KPrS2 (R-3m): theory against experiment

### Lattice constant a
| source | value | notes |
|---|---|---|
| PBEsol | 4.138 Å | calculated |
| experiment | 4.185 Å | α-NaFeO2 type, X-ray diffraction |
| experiment | 4.192 Å | - |

### Volume
| source | value | notes |
|---|---|---|
| HSE06 | 27.92 Å³/atom | calculated |
| CHGNet 0.3.0 (machine-learned potential) | 28.77 Å³/atom | calculated |
| PBEsol | 26.79 Å³/atom | calculated |
| r²SCAN+rVV10 | 27.93 Å³/atom | calculated |
| PET-OMat-S (machine-learned potential) | 28.7 Å³/atom | calculated |
| MS0 | 28.04 Å³/atom | calculated |
| SevenNet-l3i5 (machine-learned potential) | 28.73 Å³/atom | calculated |
| r2SCAN | 27.95 Å³/atom | calculated |
| SevenNet-0 (machine-learned potential) | 28.68 Å³/atom | calculated |
| HSEsol | 27.55 Å³/atom | calculated |
| MACE-MPA-0 (machine-learned potential) | 28.76 Å³/atom | calculated |
| experiment | 27.77 Å³/atom | 302 K, diffraction |

### Lattice constant c
| source | value | notes |
|---|---|---|
| PBEsol | 21.68 Å | calculated |
| experiment | 21.75 Å | α-NaFeO2 type, X-ray diffraction |
| experiment | 21.892 Å | - |